First-principles data

Ge5 Si3 Sn2 (I$\bar{4}$m2), +2.4% biaxial (001) strain at constant perpendicular cell length; HSE06; theoretical band-gap energy 0.6 eV
Cd1 Mg1 Te2 (I$\bar{4}$2d); PBE; density 4.606 g/cm^3; mean nearest-neighbor separation 2.830 Å; lattice constant a 6.557 Å; c 13.15 Å; shortest distance between cadmium and a neighbouring atom 2.866 Å
B2 PdAl (Pm-3m); r2SCAN; electronic density of states near the Fermi level (within about 0.2 eV) 0.301 states/eV per atom; average Fermi velocity 10.94 10⁵ m/s; T$_{m}$ 1785 K [observed: melting point = 1916 K (cubic, melting or decomposition, not distinguished)]
As1 Cd2 I1 (R$\bar{3}$m), +2% isotropic strain within the (10$\bar{1}$0) plane; PBEsol; electronic density of states near the Fermi level (within about 0.2 eV) 0.236 states/eV per atom; average Fermi velocity 6.401 10⁵ m/s; strain energy per atom 4.101 meV per atom; average in-plane stress (σ$_{xx}$ + σ$_{yy}$)/2 (tensile > 0) 1.323 GPa
demicheleite-(Br) (bismuth sulfobromide) (Pnma), +2% isotropic strain within the (010) plane; PBE+D3(BJ); lattice constant a 8.318 Å; length of lattice vector b 4.014 Å; c 9.903 Å; density 6.447 g/cm^3; mean nearest-neighbor separation 2.766 Å; min. Bi–1NN distance 2.629 Å [observed: BiSBr (Pnma): a = 8.155, b = 4.064, c = 9.86 Å (powder X-ray diffraction, on the paper's own axes); unstrained BiSBr (Pnma): density = 6.83 g/cm³ (298 K, X-ray)]
Cl2 Fe1 In1 O2, freestanding sheet; LDA; net magnetization 0.7 μB per atom
novgorodovaite (CaCH$_{2}$O$_{3}$Cl); r2SCAN (remark: doubtful); conduction-band effective mass 3.64 m_e
As4 Mn1 O14 Os2 (P$\bar{1}$); r2SCAN; net magnetization 0.1 μB per atom